{"compound": "CaAgBi", "space_group": "P63/mmc", "method": "RPA@r2SCAN", "enthalpy of formation [eV per atom]": -0.6}
{"compound": "MgCu3", "space_group": "Pm-3m, cubic", "method": "DFT-LDA", "B0 [GPa]": 127}
{"compound": "V2SSe3", "space_group": "Pmn21, orthorhombic", "method": "r²SCAN", "remark": "doubtful: it includes the strain energy of another functional's geometry", "enthalpy of formation [eV per atom]": -0.9}
{"compound": "Al4NiCoAg2", "space_group": "P4mm, tetragonal", "system": "same cell size and shape as Ru2CoNiAl4", "method": "LAK", "magnetization M [μB per atom]": 0.1}
{"compound": "ZrNbSe2Te2", "space_group": "C2/m, monoclinic", "method": "rVV10", "enthalpy of formation [eV per atom]": -0.8}
{"compound": "NbTiBa2O6", "space_group": "P4/mmm, tetragonal", "method": "GGA-PBEsol", "enthalpy of formation [eV per atom]": -3.1}
{"compound": "VSiC2", "space_group": "P3m1, trigonal", "system": "under uniaxial strain of -0.5% in the [11-20] direction", "method": "HSE", "calculated band gap [eV]": 0.0}
{"compound": "PtPdSi", "space_group": "P4/nmm, tetragonal", "method": "MS-B86bl", "volume per atom [A^3/atom]": 15}
{"compound": "Ir6NbTi5", "space_group": "Immm, orthorhombic", "method": "vdW-DF-cx", "electronic density of states near the Fermi level (within about 0.4 eV) [states/eV per atom]": 0.618}
{"compound": "W8Ta2Zr", "space_group": "C2/m, monoclinic", "method": "r²SCAN", "calculated density [g/cm^3]": 17.45, "mean nearest-neighbour (NN) spacing [Å]": 2.743, "a [Å]": 16.45, "b-axis lattice constant [Å]": 3.198, "lattice parameter c [Å]": 7.221, "β (conventional cell) [degrees]": 105.4}
{"compound": "SnSi5", "space_group": "C222, orthorhombic", "method": "DFT-LDA", "remark": "doubtful: it includes the strain energy of another functional's geometry", "enthalpy of formation [eV per atom]": 0.1}
{"compound": "VRe3S4Te4", "space_group": "R3m, rhombohedral", "system": "same cell size and shape as Re3SnS4Te4", "method": "GGA-PBEsol", "electronic density of states near the Fermi level (within about 0.4 eV) [states/eV per atom]": 0.282}
{"compound": "NaClF", "space_group": "I4/mmm, tetragonal", "method": "HSE", "calculated Eg^dir [eV]": 3.856}
{"compound": "K3AlF6", "space_group": "Fm-3m", "system": "+2% biaxial strain in the (001) plane, other dimensions held", "method": "HSE", "calculated Eg^dir [eV]": 8.309, "E_strain [meV per atom]": 3.318, "average in-plane stress (σxx + σyy)/2 (tensile > 0) [GPa]": 1.924}
{"compound": "NiCr2B2", "space_group": "Immm, orthorhombic", "method": "GGA-PBEsol", "enthalpy of formation [eV per atom]": -0.4}
{"compound": "Ag6Ge2O7", "space_group": "P21, monoclinic", "system": "under uniaxial strain of -1% in the [001] direction", "method": "HSE", "a [Å]": 5.508, "b-axis lattice constant [Å]": 10.03, "lattice parameter c [Å]": 16.34, "calculated density [g/cm^3]": 6.652, "mean nearest-neighbour (NN) spacing [Å]": 1.934, "smallest first-neighbour distance of germanium [Å]": 1.733, "measured": "Ag6Ge2O7 (P21): a = 5.371, b = 9.983, c = 16.225 Å (crystal structure determination, on the paper's own axes)"}